Calculated properties

formula & space group & system & functional & remark & result & experiment \\
\hline
C3 Si1 Zr8 & No. 166 & - & DFT (r2SCAN) & - & formation energy -0.6 eV/atom & - \\
Ge1 Si5 & No. 13 & +1% equibiaxial strain in (001) & DFT (r2SCAN) & - & calculated band gap 0.6 eV & - \\
SrLi4Ge3 & P4/mmm & - & SevenNet-0 (machine-learned potential) & doubtful: it relaxed to a cell whose proportions differ from the given one's by over 8% & elastic constant C11 59.19 GPa; elastic constant C12 7.47 GPa; elastic constant C13 20.21 GPa; elastic constant C33 42.49 GPa; elastic constant C44 -1.96 GPa & - \\
Ba1 Hf1 O6 P2 & No. 148 & - & DFT-PBEsol & - & mean electron effective mass 0.73 m_e & - \\
Bi2S2Te & R3m & - & optPBE-vdW & - & mean electron effective mass 0.21 m_e & - \\
Ag3LaGa2O6 & C2/m & +1% uniaxial strain along [100] & r2SCANh+SOC & - & calculated smallest direct gap 2.115 eV & - \\
Au1 In2 Ni2 & No. 107 & - & DFT-PBEsol & - & volume 17 Å³/atom & - \\
Cu1 Fe2 Rh5 & No. 139 & - & DFT-PBEsol & - & density of states within about 0.4 eV of the Fermi level 1.197 states/eV per atom; largest spin moment on one atom 2.870 μB & - \\
As1 Ca1 Cd2 Sb1 & No. 156 & constrained to the CaMg₂AsSb lattice & hybrid DFT (HSE06) & - & calculated smallest direct gap 0.497 eV & - \\
F3 Ga2 & No. 12 & - & DFT (r2SCAN) & - & median energy of the optical transitions 5.596 eV & - \\
Cu1 Ge4 & No. 152 & - & DFT (r2SCAN) & - & volume 18 Å³/atom & - \\
H4 O2 S1 Se1 Si2 & No. 7 & pressure: 1 GPa & MS-PBEl & - & calculated smallest direct gap 3.751 eV & - \\
Li2MnBr5 & Cm & - & r2SCANh & - & largest spin moment on one atom 3.921 μB & - \\
Cs2CdPbO4 & P-1 & - & hybrid DFT (HSE06) & - & calculated band gap 2.3 eV & - \\
Co2 Pd2 Pt1 & No. 107 & - & DFT-PBEsol & - & density of states within about 0.2 eV of the Fermi level 1.086 states/eV per atom; spin polarisation near the Fermi level -43.99 %; largest spin moment on one atom 1.833 μB; orbital moment of the most magnetic element 0.070 μB; shear modulus (Hill average) 94.31 GPa; Young's modulus (Hill average) 248.9 GPa & - \\
Mg1 O3 Zn2 & No. 119 & +2% equibiaxial strain in (110) & DFT-PBEsol & doubtful & mean electronic relative permittivity 4.253; long-wavelength refractive index (mean over directions) 2.062 & - \\
As1 B2 P1 & No. 122 & - & PBEsol+D3(BJ) & - & formation energy -0.2 eV/atom & - \\
Ag8CuIn3 & P3m1 & - & HISS & - & calculated band gap 0.0 eV & - \\
Hg1 Se1 Sn1 Te1 & No. 156 & - & r2SCAN+rVV10 & - & formation energy -0.1 eV/atom & - \\
K1 Se2 Yb1 & No. 194 & - & ωB97X & - & volume 29 Å³/atom & K1 Se2 Yb1 (R-3m): volume 27.68 Å³/atom (293 K, diffraction) \\
NbSn4S6Se4 & P3m1 & +3.6% shear strain between [11-20] and [1-100] & HSE06+D3(BJ) & - & calculated band gap 0.0 eV & - \\
V2MoO8 & P1 & Cm order & hybrid DFT (HSE06) & doubtful: a label or description may not fit the structure that was computed & calculated band gap 1.6 eV & - \\
LaCuN3 & R-3m & - & PBEsol+DMFT & - & largest lasting moment of a d shell in the paramagnet 0.014 μB; largest instantaneous moment of a d shell 0.665 μB; mass enhancement of the quasiparticles 1.002 & - \\
Mg5 Pr1 Y2 & No. 139 & - & DFT-PBEsol & - & largest spin moment on one atom 2.099 μB & - \\
Ga6 N1 P5 & No. 156 & -1% equibiaxial strain in (0001) & GFN1-xTB (tight binding) & - & volume 21 Å³/atom & - \\
Mn7Pd9 & I4/mmm & - & DFT-PBEsol & - & density of states within about 0.4 eV of the Fermi level 0.480 states/eV per atom; spin polarisation near the Fermi level 12.89 %; largest spin moment on one atom 3.824 μB & - \\
Al6 S1 Se3 Te2 & No. 156 & - & B1WC & - & calculated band gap 1.7 eV & - \\
Be1 Mn1 S2 & No. 122 & - & DFT (r2SCAN) & doubtful: two programs disagree under PBEsol & mean electron effective mass 2.00 m_e & - \\
Au9 Ni1 Ta2 & No. 123 & - & SevenNet-0 (machine-learned potential) & - & elastic constant C44 6.09 GPa; Poisson's ratio (Hill average) 0.472; longitudinal speed of sound in a polycrystal 3.107 km/s; transverse speed of sound in a polycrystal 0.713 km/s; elastic Debye temperature 93.55 K & - \\
LaCoGe3 & I4mm & +2% biaxial strain in the (001) plane & hybrid DFT (HSE06) & - & density of states within about 0.2 eV of the Fermi level 0.277 states/eV per atom & - \\
Bi1 Cu2 Sn1 & No. 156 & - & N12 & doubtful: it includes the strain energy of another functional's geometry & energy relative to the P-3m1 order with 50% unlike pairs -1.513 meV/atom & - \\
ZrPt3Se5Te3 & P3m1 & - & r2SCAN+rVV10 & - & formation energy -0.6 eV/atom & - \\